Calculated properties

Compound; Symmetry; System; Functional; Remark; Result; lab value
hexagonal InAlO3 (indium aluminum oxide); P63/mmc; uniaxial [0001] strain of -1%; r2SCAN meta-GGA; -; "average high-frequency dielectric constant 3.629; direction-averaged n(0) 1.905; extraordinary minus ordinary refractive index -0.066"; -
rhombohedral Cs2O (cesium oxide); R-3m; (0001) in-plane biaxial strain of -3%; DFT-LDA; doubtful; average high-frequency dielectric constant 4.941; -
orthorhombic perovskite RbNbO3; -; -; DFT (PBE); -; "average high-frequency dielectric constant 5.298; direction-averaged n(0) 2.302"; -
trigonal MgPb2SSe2; P-3m1; -; DFT (PBE); doubtful; "average high-frequency dielectric constant 12.30; direction-averaged n(0) 3.506"; -
3C-SiC; F-43m; (001) in-plane biaxial strain of -0.5%; PBE+D3(BJ); -; "average high-frequency dielectric constant 6.928; direction-averaged n(0) 2.632; extraordinary minus ordinary refractive index 0.006"; "unstrained SiC (3C (β), F-43m): refractive index 2.63 (at 671 nm, approximate); unstrained SiC (3C, F-43m): electronic permittivity 6.52; unstrained SiC (phase not stated): size of the birefringence 0.043 (single crystal, at 589 nm)"
Cs2SnF6; Fm-3m; -; BLYP; -; "average high-frequency dielectric constant 2.085; direction-averaged n(0) 1.444; extraordinary minus ordinary refractive index 0.000"; -
orthorhombic SnS (tin sulfide); Pnma; -; DFT (PBEsol); doubtful; "average high-frequency dielectric constant 18.51; direction-averaged n(0) 4.303"; "electronic permittivity 14 (single crystal, along c, 300 K, oscillator fit to polarised far-infrared reflectivity); SnS (Pnma): refractive index 3.6 (single crystal, doped, infrared reflectivity)"
BaFCl; F-43m; -; AM05; -; "average high-frequency dielectric constant 2.753; direction-averaged n(0) 1.659; extraordinary minus ordinary refractive index 0.000"; BaFCl (tetragonal, P4/nmm): refractive index 1.64 (at 589 nm, single index listed)
rock-salt NaF; -; (111) in-plane biaxial strain of -2%; DFT (PBEsol); -; "average high-frequency dielectric constant 1.892; direction-averaged n(0) 1.375; extraordinary minus ordinary refractive index 0.004"; unstrained NaF (Fm-3m): electronic permittivity 1.74, refractive index 1.34 (average index)
trigonal ordered Cd0.25Zn0.75S0.5Se0.5; P3m1; under 4 GPa; DFT (PBE); doubtful; average high-frequency dielectric constant 6.729; -
wurtzite GaP; P63mc; under +3.6% shear between [0001] and [11-20]; DFT (PBEsol); doubtful; "average high-frequency dielectric constant 10.43; direction-averaged n(0) 3.229"; "unstrained GaP (F-43m): refractive index 3.2 (optical region); unstrained GaP (zincblende, F-43m): electronic permittivity 9.04"
hexagonal Li3N (lithium nitride); P6/mmm; (10-10) in-plane biaxial strain of +3%; DFT (PBE); doubtful; average high-frequency dielectric constant 5.950; -
macedonite (PbTiO3); -; -; DFT-LDA; -; "average high-frequency dielectric constant 7.121; direction-averaged n(0) 2.669; extraordinary minus ordinary refractive index -0.108"; electronic permittivity 6.25, refractive index 2.668 (ceramic, at 633 nm, 300 K, ellipsometry)
ZnO (zinc oxide); -; uniaxial [0001] strain of +1%; DFT (PBE); doubtful; average high-frequency dielectric constant 5.721; unstrained ZnO (wurtzite, P63mc): electronic permittivity 3.75
Hf2Si3C5; P3m1; -; DFT (PBEsol); doubtful; "average high-frequency dielectric constant 10.95; direction-averaged n(0) 3.309"; -
rhombohedral ordered Ba0.5Sr0.5O; R-3m; (0001) in-plane biaxial strain of -1.5%; DFT (PBE); -; average high-frequency dielectric constant 4.102; -
rhombohedral YAlO3 (yttrium aluminum oxide); R-3c; -; DFT (PBEsol); -; average high-frequency dielectric constant 4.278; YAlO3 (orthorhombic distorted perovskite (Pbnm), Pnma): electronic permittivity 3.677 (single crystal, along a, 300 K, spectroscopic ellipsometry)
trigonal CdCl2 (cadmium chloride); P-3m1; -; PBE+D3; -; "average high-frequency dielectric constant 3.491; direction-averaged n(0) 1.869; extraordinary minus ordinary refractive index -0.177"; CdCl2 (R-3m): refractive index 1.85 (at 589 nm, middle principal value)
tetragonal HgZnSiSe4; I-4; -; DFT (PBE); doubtful; average high-frequency dielectric constant 7.787; -
trigonal LuF3 (lutetium fluoride); P-3m1; under 4 GPa; PBE+D3; -; "average high-frequency dielectric constant 2.397; direction-averaged n(0) 1.548; extraordinary minus ordinary refractive index 0.003"; LuF3 (Pnma) at ambient pressure: electronic permittivity 2.367 (along b, 295 K, polarized infrared reflectance), refractive index 1.525 (at 589 nm)
Ba2PCl; R-3m; +3% biaxial strain in the (10-10) plane, other dimensions held; DFT (PBEsol); doubtful; "average high-frequency dielectric constant 5.534; direction-averaged n(0) 2.353"; -
trigonal ordered In0.5Al0.5N; P3m1; -; DFT-LDA; doubtful; "average high-frequency dielectric constant 6.454; direction-averaged n(0) 2.540"; -
trigonal YGaN2 (yttrium gallium nitride); P3m1; biaxially strained by +2.4% in the (0001) plane, cell otherwise fixed; r2SCAN meta-GGA; doubtful; average high-frequency dielectric constant 6.824; -
Cd4S3Se; P3m1; at 2 GPa; DFT (PBE); doubtful; average high-frequency dielectric constant 6.417; -